| crystal | space group | case | functional | remark | result | measured |
|---|---|---|---|---|---|---|
| SrAgO2 (strontium silver oxide) | Cmmm, #65 | - | MACE-MPA-0 (machine-learned potential) | - | polycrystalline shear modulus in the Voigt-Reuss-Hill approximation 37.49 GPa; Hill-averaged Young's modulus 97.06 GPa; polycrystalline Poisson's ratio ν (Hill average) 0.294; speed of sound (longitudinal, polycrystalline) 4.666 km/s; vt (polycrystal) 2.519 km/s; θD from the mean sound velocity 332.3 K | - |
| Pd6Pt intermetallic | C2/m, #12 | in the Rh6Pt lattice | GFN1-xTB (tight binding) | - | polycrystalline shear modulus in the Voigt-Reuss-Hill approximation 10.77 GPa; Hill-averaged Young's modulus 31.80 GPa; polycrystalline Poisson's ratio ν (Hill average) 0.476; speed of sound (longitudinal, polycrystalline) 4.205 km/s; vt (polycrystal) 0.897 km/s; θD from the mean sound velocity 124.4 K | - |
| Pb4CGe3 | P3m1, #156 | - | SevenNet-l3i5 (machine-learned potential) | doubtful: it relaxed to a cell whose proportions differ from the given one's by over 8% | polycrystalline shear modulus in the Voigt-Reuss-Hill approximation 8.21 GPa; Hill-averaged Young's modulus 23.16 GPa; C11 51.17 GPa; C12 29.82 GPa; C13 41.13 GPa; C33 76.28 GPa | - |
| Cd3SbBr3 | Pm | on the lattice of Cd3SbI3 | GGA-PBEsol | - | polycrystalline shear modulus in the Voigt-Reuss-Hill approximation 6.32 GPa; Hill-averaged Young's modulus 16.39 GPa; polycrystalline Poisson's ratio ν (Hill average) 0.298; speed of sound (longitudinal, polycrystalline) 2.305 km/s; vt (polycrystal) 1.237 km/s | - |
| SnGeO3 | Cmcm, #63 | - | MACE-MPA-0 (machine-learned potential) | - | polycrystalline shear modulus in the Voigt-Reuss-Hill approximation 21.86 GPa; Hill-averaged Young's modulus 55.68 GPa; polycrystalline Poisson's ratio ν (Hill average) 0.273; speed of sound (longitudinal, polycrystalline) 3.578 km/s; vt (polycrystal) 1.998 km/s; θD from the mean sound velocity 271.5 K | - |
| barium zirconate (BaZrO3) | R-3, #148 | - | rigid-ion Morse (force field) | - | polycrystalline shear modulus in the Voigt-Reuss-Hill approximation 41.37 GPa; Hill-averaged Young's modulus 109.7 GPa; C11 184.4 GPa; C12 98.81 GPa; C13 65.99 GPa; C33 135.6 GPa | BaZrO3 (Pm-3m): shear modulus = 97.2 GPa (polycrystal, 96% dense, 298 K), Young's modulus = 243 GPa |
| CsKCa2Sb2 (cesium potassium calcium antimonide) | P4mm, #99 | - | PET-OMat-S (machine-learned potential) | - | polycrystalline shear modulus in the Voigt-Reuss-Hill approximation 8.12 GPa; Hill-averaged Young's modulus 21.12 GPa; C11 35.21 GPa; C12 5.63 GPa; C13 12.54 GPa; C33 27.16 GPa | - |
| Ge13C | I-4m2 | - | PET-OMat-S (machine-learned potential) | - | polycrystalline shear modulus in the Voigt-Reuss-Hill approximation 44.17 GPa; Hill-averaged Young's modulus 107.1 GPa; C11 126.9 GPa; C12 21.94 GPa; C13 38.91 GPa; C33 105.9 GPa | - |
| Cd4HgO5 | I4/m | - | SevenNet-0 (machine-learned potential) | - | polycrystalline shear modulus in the Voigt-Reuss-Hill approximation 37.01 GPa; Hill-averaged Young's modulus 101.3 GPa; C11 170.5 GPa; C12 102.7 GPa; C13 108.8 GPa; C33 173.7 GPa | - |
| Y6ScGaN8 | P2/m | - | MACE-MPA-0 (machine-learned potential) | - | polycrystalline shear modulus in the Voigt-Reuss-Hill approximation 84.68 GPa; Hill-averaged Young's modulus 213.9 GPa; polycrystalline Poisson's ratio ν (Hill average) 0.263; speed of sound (longitudinal, polycrystalline) 6.796 km/s; vt (polycrystal) 3.853 km/s; θD from the mean sound velocity 531.4 K | - |
| CoPtF6 (cobalt platinum fluoride) | P-31c, #163 | - | MACE-MPA-0 (machine-learned potential) | - | polycrystalline shear modulus in the Voigt-Reuss-Hill approximation 24.51 GPa; Hill-averaged Young's modulus 62.66 GPa; C11 70.87 GPa; C12 27.49 GPa; C13 36.63 GPa; C33 84.65 GPa | - |
| Pb2Sn3O8 | C2/m | - | SevenNet-l3i5 (machine-learned potential) | - | polycrystalline shear modulus in the Voigt-Reuss-Hill approximation 28.07 GPa; Hill-averaged Young's modulus 73.57 GPa; polycrystalline Poisson's ratio ν (Hill average) 0.310; speed of sound (longitudinal, polycrystalline) 3.801 km/s; vt (polycrystal) 1.993 km/s; θD from the mean sound velocity 262.1 K | - |
| Cd6HgS3Te4 | R3m | - | PET-MAD-S 1.6 (machine-learned potential) | - | polycrystalline shear modulus in the Voigt-Reuss-Hill approximation 13.82 GPa; Hill-averaged Young's modulus 37.57 GPa; C11 66.69 GPa; C12 33.40 GPa; C13 31.93 GPa; C33 72.70 GPa | - |
| Li2PbGeS3Se | Cc, #9 | - | PET-OMat-S (machine-learned potential) | - | polycrystalline shear modulus in the Voigt-Reuss-Hill approximation 17.46 GPa; Hill-averaged Young's modulus 41.97 GPa; maximum zone-centre phonon frequency ω_max of the modelled cell 377.6 cm-1; ΔE relative to the Cm ordered structure (50% unlike pairs) 1.081 meV atom⁻¹; polycrystalline Poisson's ratio ν (Hill average) 0.202; speed of sound (longitudinal, polycrystalline) 3.277 km/s | - |
| ScNbZn4 intermetallic | F-43m, #216 | - | PET-OMat-S (machine-learned potential) | - | polycrystalline shear modulus in the Voigt-Reuss-Hill approximation 59.78 GPa; Hill-averaged Young's modulus 149.3 GPa; C11 177.7 GPa; C12 59.70 GPa; C44 60.31 GPa; polycrystalline Poisson's ratio ν (Hill average) 0.249 | - |
| TiNb6Ge (titanium niobium germanide) | Amm2, #38 | - | MACE-MPA-0 (machine-learned potential) | - | polycrystalline shear modulus in the Voigt-Reuss-Hill approximation 39.66 GPa; Hill-averaged Young's modulus 110.4 GPa; polycrystalline Poisson's ratio ν (Hill average) 0.392; speed of sound (longitudinal, polycrystalline) 5.275 km/s; vt (polycrystal) 2.223 km/s; θD from the mean sound velocity 288.1 K | - |
| FeNiCu2 intermetallic | P4mm, #99 | - | PET-OMat-S (machine-learned potential) | - | polycrystalline shear modulus in the Voigt-Reuss-Hill approximation 62.15 GPa; Hill-averaged Young's modulus 163.9 GPa; C11 261.2 GPa; C12 63.54 GPa; C13 127.0 GPa; C33 199.1 GPa | - |
| neon (Ne) | Fm-3m, #225 | - | rVV10 | - | polycrystalline shear modulus in the Voigt-Reuss-Hill approximation 1.71 GPa; Hill-averaged Young's modulus 4.45 GPa; C11 4.90 GPa; C12 3.10 GPa; C44 2.63 GPa | - |
| Be4CdSe5 (beryllium cadmium selenide) | P3m1, #156 | - | GFN1-xTB (tight binding) | - | polycrystalline shear modulus in the Voigt-Reuss-Hill approximation 41.29 GPa; Hill-averaged Young's modulus 104.2 GPa; C11 137.0 GPa; C12 42.04 GPa; C13 33.87 GPa; C33 161.9 GPa | - |
| HfTiGe | P-62m | - | PET-MAD-S 1.6 (machine-learned potential) | - | polycrystalline shear modulus in the Voigt-Reuss-Hill approximation 68.13 GPa; Hill-averaged Young's modulus 171.8 GPa; C11 213.4 GPa; C12 74.50 GPa; C13 88.45 GPa; C33 155.8 GPa | - |
| Ir2Pd2CoNi3Si4 | Amm2, #38 | - | SevenNet-0 (machine-learned potential) | - | polycrystalline shear modulus in the Voigt-Reuss-Hill approximation 33.07 GPa; Hill-averaged Young's modulus 94.75 GPa; maximum zone-centre phonon frequency ω_max of the modelled cell 430.4 cm-1; configurational energy (Fmm2 ordering taken as zero) 0.726 meV atom⁻¹; polycrystalline Poisson's ratio ν (Hill average) 0.432; speed of sound (longitudinal, polycrystalline) 5.175 km/s | - |
| Mg2Al | C2/c | - | EAM (force field) | - | polycrystalline shear modulus in the Voigt-Reuss-Hill approximation 22.16 GPa; Hill-averaged Young's modulus 57.25 GPa; polycrystalline Poisson's ratio ν (Hill average) 0.292; speed of sound (longitudinal, polycrystalline) 6.178 km/s; vt (polycrystal) 3.351 km/s; θD from the mean sound velocity 402.2 K | - |
| ordered Mg0.4Cd0.6S | I-4m2, #119 | in the Mg2Cd3Se5 lattice | CHGNet 0.3.0 (machine-learned potential) | - | polycrystalline shear modulus in the Voigt-Reuss-Hill approximation 12.82 GPa; Hill-averaged Young's modulus 33.75 GPa; C11 49.45 GPa; C12 17.72 GPa; C13 24.67 GPa; C33 42.43 GPa | - |
| InPbSb (indium lead antimonide) | Cm, #8 | - | PET-MAD-S 1.6 (machine-learned potential) | - | polycrystalline shear modulus in the Voigt-Reuss-Hill approximation 14.17 GPa; Hill-averaged Young's modulus 37.65 GPa; maximum zone-centre phonon frequency ω_max of the modelled cell 117.8 cm-1; polycrystalline Poisson's ratio ν (Hill average) 0.329; speed of sound (longitudinal, polycrystalline) 2.597 km/s; vt (polycrystal) 1.312 km/s | - |